Q: What does HLE17 give for CdH₆IrNa (F-43m, No. 216) (external pressure of 7.5 GPa)?
A: The computed minimum direct band gap is 4.496 eV.

Q: What does HSE06 give for BrCs₂I₃Pb (Immm, No. 71) (+0.8% equibiaxial strain in (001))?
A: The computed minimum direct band gap is 2.515 eV.

Q: What does optB88-vdW give for In3GaAl2Sb6 (Pmm2) (remark: doubtful: the gap is so narrow that the bands may be crossed or inverted)?
A: The computed minimum direct band gap is 0.130 eV.

Task: estimate the HSE06 result for half-Heusler AsIrZr (F-43m, No. 216).
Answer: computed minimum direct band gap 1.214 eV

Q: What does HSE06 give for AgGeInSe₄ (I-4, No. 82) (+1% strain applied along the [001] axis)?
A: The computed minimum direct band gap is 1.893 eV, the strain-induced change in total energy is 0.228 meV atom⁻¹ and the uniaxial stress σ (positive in tension) is 0.276 GPa.

Q: What does B3LYP give for CSi (Imm2, No. 44) (external pressure of 4 GPa)?
A: The computed minimum direct band gap is 3.184 eV.
Measurements on CSi (3C, F-43m) at ambient pressure find a smallest direct gap of 6.0 eV (298 K).

Task: estimate the HISS+SOC result for Br₆K₃Lu (R3, No. 146).
Answer: computed minimum direct band gap 6.155 eV

Q: What does r2SCAN give for zinc-blende CdTe (+2% equibiaxial strain in (111))?
A: The computed minimum direct band gap is 0.970 eV.
In the lab, unstrained CdTe (F-43m) shows a band gap of 1.44 eV (298 K).

Q: What does GW (G₀W₀@PBEsol) give for CaPbS₂ (R-3m, No. 166)?
A: The computed minimum direct band gap is 2.510 eV.

Task: estimate the HSE06 result for Mg₂SnTe₅Zn₂ (Imm2, No. 44) (constrained to the Cd₂SnZn₂Te₅ lattice).
Answer: computed minimum direct band gap 1.985 eV

Task: estimate the optB88-vdW result for HfMgO₅Si (Cc, No. 9) (external pressure of 8 GPa).
Answer: computed minimum direct band gap 4.667 eV

Q: What does PBE0 give for As₄B₄InN (R3m, No. 160)?
A: The computed minimum direct band gap is 1.672 eV.

Q: What does M06-HF give for MgZnO2 (R3m)?
A: The computed minimum direct band gap is 10.97 eV.
Experimentally, MgZnO2 (alloy, P63mc) has a band gap of 4.5 eV (film).

Task: estimate the r2SCAN result for BiCuS₄Zr (Imma, No. 74) (external pressure of 1 GPa).
Answer: computed minimum direct band gap 0.569 eV

Task: estimate the HSE06 result for RbAsTe2 (R3m).
Answer: computed minimum direct band gap 1.650 eV

Q: What does Hartree-Fock give for Pb₂SSe₃Zn₂ (Pm, No. 6) (constrained to the Pb₂Cd₂SSe₃ lattice)?
A: The computed minimum direct band gap is 5.732 eV.